DFT results

orthorhombic Ir5Pd [Cmmm]
functional: SevenNet-l3i5 (machine-learned potential)
polycrystalline shear modulus in the Voigt-Reuss-Hill approximation: 101.6 GPa
Young's modulus (Voigt–Reuss–Hill average): 275.0 GPa
Poisson's ratio (Voigt–Reuss–Hill average): 0.353
longitudinal acoustic velocity (polycrystalline average): 4.722 km/s
polycrystalline shear wave velocity: 2.247 km/s
θ_D from the mean sound velocity: 307.3 K

tetragonal YRhP [I4_1md]
functional: vdW-DF3-opt2
atomic volume: 18.3 A^3/atom

tetragonal Ti5PbSi2 [I4/mcm], on the lattice of Ti5GeSi2
functional: DFT-r2SCAN
N(E) within ~0.4 eV of E_F: 0.909 states/eV per atom

monoclinic Gd2Zr2O7 [C2/m]
functional: SOGGA
remark: doubtful
CBM effective mass: 1.69 m₀

monoclinic SnGeSi4C4 [Cm]
functional: DFT-HSE06
N(E) within ~0.2 eV of E_F: 0.059 states/eV per atom

C10H15N3O8 [P1], at 2 GPa
functional: HSE06+D3
remark: doubtful
CBM effective mass: 4.95 m₀

orthorhombic Ti5VAg8 [Cmmm], +2.4% biaxial strain in the (001) plane, other dimensions held
functional: DFT-PBEsol
remark: not the ground state
N(E) within ~0.4 eV of E_F: 0.770 states/eV per atom
spin polarization near the Fermi level: 14.82 %
maximum spin magnetic moment on a single atom: 2.127 μB
strain energy per atom: 17.19 meV per atom
direction-averaged in-plane stress σ_ip (positive for tension): 6.524 GPa

orthorhombic AgCNS [Pnnm], +1% biaxial strain in the (001) plane
functional: DFT-r2SCAN
cell length a: 7.009 angstrom
lattice parameter b: 11.36 angstrom
cell parameter along the c axis: 4.047 angstrom
calculated density: 3.420 g/cm^3
nearest-neighbor distance averaged over all atoms: 1.541 angstrom
shortest S–neighbor distance in the first coordination shell: 1.645 angstrom
experimental value: AgCNS (Pnnm): a = 7.043, b = 11.219, c = 4.083 Å (diffraction, on the paper's own axes); unstrained AgCNS (C2/c): density 3.746 g/cm³

cubic Ti4Co3IrSb4 [P-43m]
functional: DFT-r2SCAN
threshold energy for strong absorption (10 per micrometer): 1.847 eV
reflectivity at 589 nm: 59.27 %
refractive index at 193 nm: 1.672
optical extinction coefficient at a wavelength of 193 nm: 2.105

tetragonal VMoF6 [P4/mmm], P4/mmm order with 67% unlike pairs
functional: DFT-PBEsol
remark: doubtful
magnetic moment per atom: 0.62 μB/atom

orthorhombic C2Cl4N3P [Cmcm], at 1.5 GPa
functional: GW (G0W0@PBEsol)
calculated E_gap: 5.74 eV

orthorhombic In3GaP4 [Amm2]
functional: GW (G0W0@PBE)
calculated E_gap: 1.15 eV
experimental value: In0.75Ga0.25P (P63mc): band gap 1.6 eV (nanostructure, 10 K, photoluminescence assigned to band-to-band emission)

triclinic Cs2CdPbO4 [P1]
functional: DFT-r2SCAN
enthalpy of formation: -1.26 eV per atom

rhombohedral BiTlF6 [R-3]
functional: DFT-r2SCAN
atomic volume: 17.0 A^3/atom

orthorhombic CdCuMg2O4 [Pmm2]
functional: rev-vdW-DF2
reflectivity at 589 nm: 19.05 %
refractive index at 589 nm: 2.464
optical extinction coefficient at a wavelength of 589 nm: 0.419
refractive index at 193 nm: 1.491
optical extinction coefficient at a wavelength of 193 nm: 0.950

monoclinic Cu2CdSiSe3Te [Cm], at 0.5 GPa
functional: DFT-PBEsol
θ_D from the mean sound velocity: 242.2 K

tetragonal ScTaP2 [P4/mmm]
functional: PET-OMAD-S (machine-learned potential)
enthalpy of formation: -1.07 eV per atom

tetragonal SrSc2InGe [I4mm]
functional: DFT-PBEsol
atomic volume: 25.8 A^3/atom

cubic CaLi [Pm-3m]
functional: DFT-PBEsol
atomic volume: 30.6 A^3/atom

tetragonal NiPd2Fe [P4/mmm]
functional: MACE-MPA-0 (machine-learned potential)
incompressibility: 172 GPa

trigonal BaRhSO6 [P312], +2.25% shear strain between [0001] and [11-20]
functional: HSEsol
maximum spin magnetic moment on a single atom: 0.633 μB

CrB-type YSi [Cmcm]
functional: SevenNet-0 (machine-learned potential)
polycrystalline shear modulus in the Voigt-Reuss-Hill approximation: 36.84 GPa
Young's modulus (Voigt–Reuss–Hill average): 97.10 GPa
Poisson's ratio (Voigt–Reuss–Hill average): 0.318
longitudinal acoustic velocity (polycrystalline average): 5.561 km/s
polycrystalline shear wave velocity: 2.874 km/s
θ_D from the mean sound velocity: 343.0 K

orthorhombic SnGeO4 [Cmmm], +2.4% biaxial strain in the (100) plane, other dimensions held
functional: DFT-r2SCAN
calculated E_gap: 1.21 eV

tetragonal V7Ir [I4/mmm]
functional: PET-OMat-S (machine-learned potential)
remark: without LO-TO splitting
highest optical phonon frequency at Γ: 303 cm^-1